Simulation summary

When Mg2Sn3S4Se [Imm2] is calculated with DFT (LDA), the mean atomic volume is 21.6 Å^3/atom.
When TiZrS4 [P2_1/m, No. 11] is calculated with hybrid DFT (HSE06), the calculated Eg (direct) is 1.336 eV.
When monoclinic TaBiBa2O6 is calculated with DFT (PBE), the mean atomic volume is 16.2 Å^3/atom.
When Ga4NPSb2 [R3m, No. 160] is calculated with DFT (PBE), the average DOS within approximately ±0.2 eV of the Fermi level is 0.171 states/eV per atom.
We ran DFT (LDA) on SnGe3Se4 [Pm, No. 6] ((001) biaxial strain, ε = -0.75%) and found that its harmonic average of the effective mass of holes over crystal directions is 0.365 m_0.
We ran DFT (PBEsol) on SnMgAs2 [R3m, No. 160] (uniaxial strain ε = -1.5% along [0001]) and found that its average transverse strain is 0.327 %.
When ferroelectric NaNO2 (uniaxial strain ε = +1.6% along [001]) is calculated with DFT (PBEsol), the E_strain is 0.371 meV atom⁻¹ and the uniaxial normal stress (compression negative) is 0.882 GPa.
We ran DFT (PBEsol) on Ga3InO6 [Cm, No. 8] and found that its formation energy per atom is -1.87 eV atom⁻¹.
When Ru (under an applied pressure of 2 GPa) is calculated with PET-MAD-S 1.6 (machine-learned potential), the lowest zone-center optical phonon frequency (negative if imaginary) is 189.9 cm-1.
We ran DFT (PBE) on GaInPSb [P3m1, No. 156] and found that its mean atomic volume is 28.3 Å^3/atom.
When half-Heusler BiNiSc [F-43m, No. 216] is calculated with DFT (LDA), the Hill-averaged Poisson ratio is 0.268, the polycrystalline longitudinal elastic wave velocity vl is 4.590 km/s, the speed of sound (shear waves, polycrystal) is 2.585 km/s and the Debye temperature derived from elastic moduli is 320.7 K.
When Ga5AlN6 [Cm] is calculated with DFT (r2SCAN), the electron effective mass m* is 0.20 m_0.
We ran DFT (PBE) on B11 CuTi and found that its average DOS within approximately ±0.2 eV of the Fermi level is 0.625 states/eV per atom and its average electron speed at the Fermi level is 3.756 10⁵ m/s.
We ran DFT (r2SCAN) on AlNaSi [P4/nmm, No. 129] and found that its average DOS within approximately ±0.2 eV of the Fermi level is 0.096 states/eV per atom.
When RuCo3Si4 [R3] (+0.75% biaxial strain in the (0001) plane) is calculated with DFT (PBE), the net magnetic moment μ is 0.12 Bohr magnetons per atom.
We ran MACE-MPA-0+D3(BJ) (machine-learned potential) on In2Ga2SSe3 [P3m1] and found that its VRH shear modulus G is 16.21 GPa, its aggregate Young's modulus Y (VRH) is 41.02 GPa, its C11 is 77.14 GPa, its C12 is 29.11 GPa, its C13 is 10.08 GPa and its C33 is 35.62 GPa.
When Cr2PSi [P-6m2, No. 187] is calculated with DFT (PBE), the average DOS within approximately ±0.2 eV of the Fermi level is 0.547 states/eV per atom and the average electron speed at the Fermi level is 2.686 10⁵ m/s.
When Pb2SSe [Amm2, No. 38] is calculated with PBE0, the calculated Eg (direct) is 2.087 eV. Experimentally, PbS0.5Se0.5 (alloy, Fm-3m) has a band gap of 0.33 eV (300 K).
We ran DFT (PBEsol) on TiWO5 [Pmn21] (+0.5% biaxial strain in the (001) plane) and found that its mean atomic volume is 13.2 Å^3/atom.
We ran DFT (PBE) on TiZrPb2O6 [P4mm, No. 99] (uniaxial strain ε = -1% along [110]) and found that its mean atomic volume is 14.3 Å^3/atom.
We ran optB88-vdW on alpha′-InAg3 [Pm-3m, No. 221] and found that its B0 is 83 GPa.
When Sr2Pt2Cd [Immm] (+6.75% shear strain between [100] and [010]) is calculated with PET-OMAD-S (machine-learned potential), the E_strain is 13.03 meV atom⁻¹ and the shearing stress (τ) is 2.596 GPa.
We ran PBE+U on Ni2CdNaF7 [Imma, No. 74] and found that its net magnetic moment μ is 0.00 Bohr magnetons per atom.
We ran DFT (PBEsol) on B4N3P [Cm] and found that its B0 is 284 GPa.
When Al2GaInO6 [R3, No. 146] (R3 atomic arrangement with 75% mixed pairs) is calculated with DFT (r2SCAN), the E_rel (reference: R3 ordering, 25% unlike pairs) is 17.34 meV atom⁻¹.
We ran DFT (PBEsol) on Ag3SBr [R3, No. 146] (remark: doubtful) and found that its direction-averaged optical dielectric constant is 8.592 and its static refractive index n(0) averaged over directions is 2.931.
When AlB2-type TiB2 [P6/mmm] (+2.25% shear strain between [0001] and [1-100]) is calculated with DFT (PBE) (remark: without LO-TO splitting), the ω_max(Γ) is 884 cm-1.
We ran MACE-MPA-0 (machine-learned potential) on Ni2CoMo2 [I4mm, No. 107] and found that its lowest zone-center optical phonon frequency (negative if imaginary) is 72.40 cm-1.
When SnPbCsCl5 [Fmmm, No. 69] is calculated with DFT (LDA), the lowest zone-center optical phonon frequency (negative if imaginary) is 36.76 cm-1.
We ran PET-MAD-S 1.6 (machine-learned potential) on GaZnCuSb2 [Pmmm, No. 47] and found that its VRH shear modulus G is 11.06 GPa, its aggregate Young's modulus Y (VRH) is 31.31 GPa, its Hill-averaged Poisson ratio is 0.415, its polycrystalline longitudinal elastic wave velocity vl is 3.320 km/s, its speed of sound (shear waves, polycrystal) is 1.264 km/s and its Debye temperature derived from elastic moduli is 154.2 K.
When AlScBi2O6 [P4/mmm, No. 123] (under an applied pressure of 4 GPa) is calculated with PBE0, the calculated band gap is 2.56 eV.
We ran DFT (PBEsol) on TaCoAl10 [R-3] and found that its mean atomic volume is 15.2 Å^3/atom.